Simulation summary

* MgCN2 (P63/mmc): DFT-HSE06 calculated widest gap near the Fermi level 4.969 eV, calculated gap between filled and empty levels 4.969 eV
* orthorhombic SnTlBr3 (Cmcm): DFT-PBEsol calculated widest gap near the Fermi level 1.518 eV, calculated gap between filled and empty levels 1.518 eV
* monoclinic VHfSi2O7 (C2): DFT-HSE06 calculated widest gap near the Fermi level 3.395 eV, calculated gap between filled and empty levels 3.395 eV, largest spin moment on one atom 2.437 μB
* orthorhombic Ga6P3As2Sb (Pmm2): DSH calculated widest gap near the Fermi level 1.456 eV, calculated gap between filled and empty levels 1.456 eV
* rhombohedral Al6GaN3P4 (R3m), neutral antisite phosphorus on the nitrogen sublattice (P_N) (next to 3 Al and 1 Ga), 42-atom cell: HSEsol calculated widest gap near the Fermi level 0.354 eV, calculated gap between filled and empty levels 0.354 eV
* rhombohedral AsP3 (R3): DFT-r2SCAN calculated widest gap near the Fermi level 1.281 eV, calculated gap between filled and empty levels 1.281 eV
* spinel In2CdO4 (Fd-3m), cobalt dopant on an indium site (Co_In), 25% Co: r2SCAN-L calculated widest gap near the Fermi level 0.836 eV, calculated gap between filled and empty levels 0.836 eV
* titanite-type CaGe2O5 (C2/c), cadmium dopant on a calcium site (Cd_Ca), 25% Cd: DFT-HSE06 calculated widest gap near the Fermi level 4.319 eV, calculated gap between filled and empty levels 4.319 eV
* scheelite-type MoCaO4: WC calculated widest gap near the Fermi level 3.568 eV, calculated gap between filled and empty levels 3.568 eV; vs experimental value: band gap 3.87 eV (powder, optical band gap)
* MgZn5SSe5 (Pm), neutral Se vacancy (site 2 of 5), 24-atom cell: DFT-HSE06 calculated widest gap near the Fermi level 2.053 eV, calculated gap between filled and empty levels 2.053 eV
* orthorhombic Mn2CaNAs (Cmcm): DFT-HSE06 calculated widest gap near the Fermi level 1.466 eV, calculated gap between filled and empty levels 1.466 eV, largest spin moment on one atom 3.613 μB
* trigonal NaGeBiTe3 (P3m1), neutral vacant bismuth site (Va_Bi), 24-atom cell: TPSSh calculated widest gap near the Fermi level 0.979 eV, calculated gap between filled and empty levels 0.000 eV, largest spin moment on one atom 0.139 μB